Calculated properties

Q: What does hybrid DFT (HSE06) give for monoclinic MgY₂F₈ in C2/m, monoclinic (+3% strain applied along the [010] axis)?
A: The calculated direct band gap is 9.497 eV.

Task: estimate the DFT (PBEsol) result for rhombohedral K₂RbScI₆ in R3, rhombohedral (remark: doubtful).
Answer: CBM effective mass 3.42 mₑ

Task: estimate the SevenNet-l3i5 (machine-learned potential) result for rhombohedral TiV₂C₂ in R3̄m, rhombohedral.
Answer: formation energy from the elements -0.6 eV atom⁻¹

Q: What does DFT (LDA) give for monoclinic PbTi₂O₅ in C2, monoclinic?
A: The calculated direct band gap is 2.648 eV.

Q: What does DFT (r2SCAN) give for orthorhombic BaO₃ in Aea2, orthorhombic (pressure: 10 GPa)?
A: The minimum optical phonon frequency ω_min at the Γ point (imaginary modes negative) is -69.84 cm^-1, the average electronic part of the relative permittivity is 3.217 and the directionally averaged long-wavelength refractive index is 1.794.

Q: What does DFT (r2SCAN) give for hexagonal Cs₂AgAuTe₂ in P6̄m2, hexagonal (+1% strain applied along the [0001] axis) (remark: without LO-TO splitting)?
A: The ω_max(Γ) is 135 cm^-1.

Q: What does hybrid DFT (HSE06) give for Lu2TeS in R-3m?
A: The average volume per atom is 23 A^3/atom.

Task: estimate the LDA+U result for rhombohedral NiSnF₆ in R3̄, rhombohedral (pressure: 2.5 GPa).
Answer: largest on-site spin moment 1.837 μB

Task: estimate the revPBE0 result for orthorhombic GaO in Imm2, orthorhombic (+1% strain applied along the [010] axis).
Answer: calculated direct band gap 3.563 eV

Q: What does PET-OMat-S (machine-learned potential) give for delafossite CuAlO₂ in R3̄m, rhombohedral (-1% strain applied along the [0001] axis)?
A: The directionally averaged lattice thermal conductivity κ_L at room temperature is 47.50 W m-1 K-1, the basal-plane (⊥ c) lattice thermal conductivity at room temperature is 41.11 W m-1 K-1, the c-axis lattice thermal conductivity at room temperature is 60.28 W m-1 K-1 and the κ_l,avg (300 K, no isotope scattering) is 48.13 W m-1 K-1.
When unstrained CuAlO2 (delafossite, R-3m) is measured, the thermal conductivity is 3.5 W/(m K) (298 K, bulk material).

Task: estimate the TM result for orthorhombic Pt₄AgTiCu₄ in Pmmm, orthorhombic (ε_biax = -4.5% in the (100) plane).
Answer: calculated bandgap energy 0.0 eV

Task: estimate the DFT (r2SCAN) result for orthorhombic YInO₃ (pressure: 1.5 GPa).
Answer: first-shell In bond distance (max.) 2.201 Å and relative volume variation -0.914 %

Q: What does DFT (r2SCAN) give for trigonal MgSn₂S₃ in P3̄m1, trigonal?
A: The average volume per atom is 22 A^3/atom.

Q: What does DFT (PBEsol) give for tetragonal Y₃Au₂Ag in P4/mmm, tetragonal?
A: The minimum optical phonon frequency ω_min at the Γ point (imaginary modes negative) is 48.08 cm^-1, the phonon-induced electrical resistivity parallel to the basal plane at room temperature is 24.89 uOhm cm, the ρ_c (phonon-limited, 300 K) is 29.56 uOhm cm, the electron-phonon coupling strength λ is 0.492 and the mean free path of electrons at room temperature is 5.143 nm.

Task: estimate the PET-MAD-S 1.6 (machine-learned potential) result for tetragonal NaTl₂NbSe₄ in I4̄2m, tetragonal (remark: without LO-TO splitting).
Answer: ω_max(Γ) 306 cm^-1

Task: estimate the hybrid DFT (HSE06) result for orthorhombic TaB₂ in Pmmn, orthorhombic.
Answer: incompressibility 264 GPa
In experiments on TaB2 (AlB2-type hexagonal, P6/mmm), the bulk modulus is 336.3 GPa (powder, equation of state from high-pressure X-ray diffraction).

Q: What does DFT (r2SCAN) give for Nb5In3 in Cmmm (remark: without LO-TO splitting)?
A: The ω_max(Γ) is 240 cm^-1.

Q: What does evGW@r2SCAN give for monoclinic InAl₃P₂Sb₂ in Cm, monoclinic (ε_biax = +2% in the (001) plane)?
A: The calculated direct band gap is 1.902 eV.

Q: What does hybrid DFT (HSE06) give for tetragonal Ta₂VNi in P4/mmm, tetragonal?
A: The formation energy from the elements is -0.1 eV atom⁻¹.

Q: What does DFT (r2SCAN) give for tetragonal PdPtB₂ in I4̄m2, tetragonal (pressure: 4.5 GPa)?
A: The minimum optical phonon frequency ω_min at the Γ point (imaginary modes negative) is 108.5 cm^-1.

Q: What does hybrid DFT (HSE06) give for BaFeZnF6 in P312?
A: The magnetization M is 0.4 μB/atom.

Q: What does PBEsol+DMFT give for trigonal Hf₂Ti₂O in P3̄m1, trigonal?
A: The largest lasting magnetic moment of any d shell in the paramagnetic regime is 0.191 μB, the maximum equal-time d-shell moment is 1.666 μB and the mass enhancement m*/m is 1.206.

Task: estimate the hybrid DFT (HSE06) result for VRh2Cu in Ama2 (on the lattice of VRh2Pt).
Answer: calculated bandgap energy 0.0 eV

Task: estimate the DFT (r2SCAN) result for AuGaSe2O8 in C2/m.
Answer: average volume per atom 15 A^3/atom